Computed values

Formula	Symmetry	Case	Functional	Result	experiment
Pd3S	Cmcm	-	MACE-MPA-0 (machine-learned potential)	min. optical phonon freq. at Γ (imag. as negative) 41.96 1/cm	-
trigonal BaNi2As2	P-3m1	-	DFT-PBEsol	min. optical phonon freq. at Γ (imag. as negative) 90.93 1/cm; phonon-limited in-plane resistivity ρab at room temperature 17.62 uOhm cm; c-axis ρe-ph at room temperature 25.82 uOhm cm; electron-phonon coupling strength λ 0.338; electron mean free path at room temperature 7.024 nm	BaNi2As2 (I4/mmm): resistivity 70 μΩ cm (in the basal plane, 295 K, four-probe); BaNi2As2 (I4/mmm): resistivity 50 μΩ cm (single crystal, in the basal plane, 300 K, dc resistivity)
cubic Ba2RhVO6	Fm-3m	-	hybrid DFT (HSE06)	min. optical phonon freq. at Γ (imag. as negative) 134.0 1/cm	-
Ba2LuZrO6	C2/m	-	DFT-PBEsol	min. optical phonon freq. at Γ (imag. as negative) 43.29 1/cm	-
tetragonal FeCoNi2	P4/mmm	-1% biaxial strain in the (001) plane	MACE-MPA-0 (machine-learned potential)	min. optical phonon freq. at Γ (imag. as negative) 181.1 1/cm	-
tetragonal AuGaSe2	P42/m	+2% biaxial strain in the (110) plane	PET-OMat-S (machine-learned potential)	min. optical phonon freq. at Γ (imag. as negative) 40.34 1/cm	-
tetragonal SrPb2Bi	P4/mmm	-1.6% biaxial strain in the (110) plane	DFT (r2SCAN)	min. optical phonon freq. at Γ (imag. as negative) 11.50 1/cm	-
hexagonal SrHOI	P63mc	-	DFT (r2SCAN)	min. optical phonon freq. at Γ (imag. as negative) 29.61 1/cm; relative permittivity εr (electronic contribution, averaged over directions) 3.254; orientationally averaged refractive index in the long-wavelength limit 1.804; birefringence n∥ − n⊥ relative to the optic axis -0.005	-
tetragonal Sr2Cr3As2O2	I-4m2	-1% biaxial strain in the (001) plane	DFT (r2SCAN)	min. optical phonon freq. at Γ (imag. as negative) 61.84 1/cm	-
rhombohedral CdZn4S2Te3	R3m	-	DFT-PBEsol	min. optical phonon freq. at Γ (imag. as negative) 27.76 1/cm	-
Mg3BN3	P63/mmc	+1.5% biaxial strain in the (0001) plane	DFT-PBEsol	min. optical phonon freq. at Γ (imag. as negative) 47.52 1/cm	-
rhombohedral Gd2N	R-3m	-	DFT-PBEsol	min. optical phonon freq. at Γ (imag. as negative) 99.48 1/cm	-
trigonal Cu2Ta3	P-3m1	-	MACE-MPA-0 (machine-learned potential)	min. optical phonon freq. at Γ (imag. as negative) 60.55 1/cm	-
ScNbO4	C2/m	-	DFT (r2SCAN)	min. optical phonon freq. at Γ (imag. as negative) 83.61 1/cm; lattice thermal conductivity at room temperature, averaged over x, y and z 9.320 W/m·K; directionally averaged lattice thermal conductivity at room temperature without isotope scattering 9.324 W/m·K	-
TaNbCr4	F-43m	on the lattice of HfNbCr4	hybrid DFT (HSE06)	min. optical phonon freq. at Γ (imag. as negative) 157.1 1/cm	-
orthorhombic Mo2RuCu	Cmmm	-	hybrid DFT (HSE06)	min. optical phonon freq. at Γ (imag. as negative) 61.03 1/cm	-
trigonal Zr2SSeTe2	P3m1	at 1 GPa	r2SCAN+D3(BJ)	min. optical phonon freq. at Γ (imag. as negative) 28.13 1/cm	-
rhombohedral Mg2Cu3S4Te	R3m	+1.5% uniaxial strain along [0001]	DFT (r2SCAN)	min. optical phonon freq. at Γ (imag. as negative) 19.43 1/cm	-
monoclinic K2SnBr4	C2/m	-	hybrid DFT (HSE06)	min. optical phonon freq. at Γ (imag. as negative) 25.46 1/cm	-
Rb2BaThTe4	P2/m	-	PET-OMat-S+D3(BJ) (machine-learned potential)	min. optical phonon freq. at Γ (imag. as negative) 38.14 1/cm	-
tetragonal Zr2RuIn	P4/mmm	-	DFT (r2SCAN)	min. optical phonon freq. at Γ (imag. as negative) 75.97 1/cm	-
Zr2Ti3VO2	Imm2	-3.6% uniaxial strain along [010], other dimensions held	DFT-PBEsol	min. optical phonon freq. at Γ (imag. as negative) 148.5 1/cm	-
tetragonal ZnTl2SnAs4	I-42m	-	DFT (r2SCAN)	min. optical phonon freq. at Γ (imag. as negative) 41.11 1/cm	-
AlSb	F-43m	-2% uniaxial strain along [111]	DFT-PBEsol	min. optical phonon freq. at Γ (imag. as negative) 314.4 1/cm; lattice thermal conductivity at room temperature, averaged over x, y and z 39.81 W/m·K; in-plane (⊥ c) lattice thermal conductivity at room temperature 40.24 W/m·K; lattice thermal conductivity κL along c at room temperature 38.96 W/m·K; directionally averaged lattice thermal conductivity at room temperature without isotope scattering 40.61 W/m·K	unstrained AlSb (F-43m): thermal conductivity 0.57 W/(cm K) (300 K, lattice part); unstrained AlSb (cubic, F-43m): thermal conductivity 0.57 W/(cm K) (300 K); unstrained AlSb (sphalerite, F-43m): thermal conductivity 60 W/(m K) (300 K)